DFT results

- Ni$_3$Cu$_2$Pb (P4/nmm, tetragonal): r2SCAN meta-GGA (remark: the magnetic order is undecided) largest site-resolved magnetic moment 0.81 μB, saturation magnetic polarisation J$_s$ 0.25 T, absolute spin polarisation at the Fermi level 42 %, min(E$_{non}$-FM) − E$_{FM}$ 1 meV per magnetic atom
- Ca$_{12}$TcIr$_{11}$ (P$\bar{3}$1m, trigonal): r2SCAN meta-GGA (remark: the magnetic order is undecided) largest site-resolved magnetic moment 0.83 μB, saturation magnetic polarisation J$_s$ 0.00 T, absolute spin polarisation at the Fermi level 0.00 %, min(E$_{non}$-FM) − E$_{FM}$ 0.0 meV per magnetic atom
- Fe$_3$Ga$_4$ (C2/m, monoclinic): r2SCAN meta-GGA largest site-resolved magnetic moment 2.54 μB, saturation magnetic polarisation J$_s$ 0.00 T, absolute spin polarisation at the Fermi level 0.00 %, min(E$_{non}$-FM) − E$_{FM}$ -9 meV per magnetic atom [expt.: ordered moment 1.5 μB (base-centered monoclinic, for Fe, SQUID magnetometry), net moment 0.643 μB/atom (at a low temperature, from the saturation magnetisation, on a single crystal)]
- V$_2$MnSi$_6$ (C222, orthorhombic): r2SCAN meta-GGA largest site-resolved magnetic moment 1.18 μB, saturation magnetic polarisation J$_s$ 0.10 T, absolute spin polarisation at the Fermi level 83 %, min(E$_{non}$-FM) − E$_{FM}$ 19 meV per magnetic atom
- LuFe$_2$SiC (Cmcm, orthorhombic): r2SCAN meta-GGA largest site-resolved magnetic moment 1.73 μB, saturation magnetic polarisation J$_s$ 0.00 T, absolute spin polarisation at the Fermi level 0.00 %, min(E$_{non}$-FM) − E$_{FM}$ -99 meV per magnetic atom
- Ni3Co5Te16 (P2/m): r2SCAN meta-GGA (remark: the magnetic order is undecided) largest site-resolved magnetic moment 0.52 μB, saturation magnetic polarisation J$_s$ 0.03 T, absolute spin polarisation at the Fermi level 5 %, min(E$_{non}$-FM) − E$_{FM}$ 3.3 meV per magnetic atom